## YInSTe [R-3m]
rev-vdW-DF2 results
volume: 30 Å³/atom

## Ba₃Sc₄O₉ [R-3], -3% equibiaxial strain in (0001)
rigid-ion Morse (force field) results
volume: 14 Å³/atom

## PtCuAl6 [P4/mmm], at 12 GPa
EAM (force field) results
volume: 14 Å³/atom

## BiPTe₃ [R3m]
HSE06+D3 results
volume: 29 Å³/atom

## H₃Te₂ [P1]
PET-OMAD-S+D3(BJ) (machine-learned potential) results
volume: 16 Å³/atom

## Na₂IrF₆ [P-31m]
HSE06 results
volume: 14 Å³/atom

## MgAuSb [F-43m], -1% equibiaxial strain in (001)
PET-OMAD-S (machine-learned potential) results
volume: 22 Å³/atom

## Zr2TaSb [P4/mmm]
r2SCAN results
volume: 21 Å³/atom

## NaAlSe₂ [I-42d]
HSE06 results
volume: 26 Å³/atom
lab value: NaAlSe2 (C2/c): volume = 24.88 Å³/atom (diffraction)

## MgZn₄STe₄ [I-4m2]
vdW-DF-C09 results
volume: 28 Å³/atom

## CdNiOS [P4/nmm]
r2SCAN results
volume: 15 Å³/atom

## Sn₄C₂TeSe [P-6m2]
HSE06 results
volume: 20 Å³/atom

## rock-salt KBr [Fm-3m], +3% uniaxial strain along [111]
PBEsol results
volume: 36 Å³/atom
lab value: unstrained KBr (Fm-3m): volume = 35.94 Å³/atom (diffraction)

## ZrSn₃SSe₇ [P3m1]
rVV10 results
volume: 26 Å³/atom

## C₆H₅I₂N [P2₁2₁2₁], +2% equibiaxial strain in (010)
rVV10 results
volume: 14 Å³/atom
lab value: unstrained C6H5I2N (P212121): volume = 14.58 Å³/atom (200 K, diffraction)

## SbNS₂F₆ [C2/m], under 1 GPa
PET-OMat-S+D3(BJ) (machine-learned potential) results
volume: 16 Å³/atom

## BaP [P-6m2]
PBEsol results
volume: 32 Å³/atom

## 413 MAX phase Ti₄AlN₃, +1.2% equibiaxial strain in (0001)
MACE-MPA-0 (machine-learned potential) results
volume: 12 Å³/atom
lab value: unstrained Ti4AlN3 (P63/mmc): volume = 11.33 Å³/atom (diffraction)

## chalcopyrite AgInSe2 [I-42d]
OFR2 results
volume: 27 Å³/atom
lab value: volume = 27.00 Å³/atom (diffraction)

## HfRhP [Pnma]
r2SCAN+SOC results
volume: 15 Å³/atom

## Fe₅GaIn₂ [P4/mmm], under 15 GPa
r2SCAN results
volume: 13 Å³/atom

## Ta₅Ga₆ [Cmmm], under 10 GPa
PET-OMat-S (machine-learned potential) results
volume: 16 Å³/atom

## CaV₂O₅ [Pmmn]
r2SCAN results
remark: not the ground state
volume: 13 Å³/atom

## MgHgS₂ [C2/c]
r2SCAN results
volume: 22 Å³/atom

## CrN [P6₃/mmc], -3% [1-100] uniaxial strain
MACE-MPA-0 (machine-learned potential) results
volume: 8 Å³/atom
lab value: unstrained CrN (Fm-3m): volume = 8.92 Å³/atom (diffraction)

## GaB₃N₄ [Imm2]
r2SCAN+D4 results
volume: 10 Å³/atom

## cubic CaZrO₃
r2SCAN results
volume: 14 Å³/atom
lab value: volume = 12.99 Å³/atom (diffraction)

## Sc₅In₄Tl [P4/mmm]
r2SCAN results
volume: 22 Å³/atom

## PbSnO₃ [I4/mcm]
r2SCAN results
volume: 14 Å³/atom
lab value: PbSnO3 (Fd-3m): volume = 15.39 Å³/atom (diffraction)

## rock-salt CdS
SevenNet-l3i5+D3(BJ) (machine-learned potential) results
volume: 20 Å³/atom
lab value: CdS (F-43m): volume = 24.81 Å³/atom (diffraction)

## TaRuPt₄ [F-43m]
r2SCAN results
volume: 16 Å³/atom

## Ag₁₂Sn₂BiP [I4/mmm]
PBEsol results
volume: 18 Å³/atom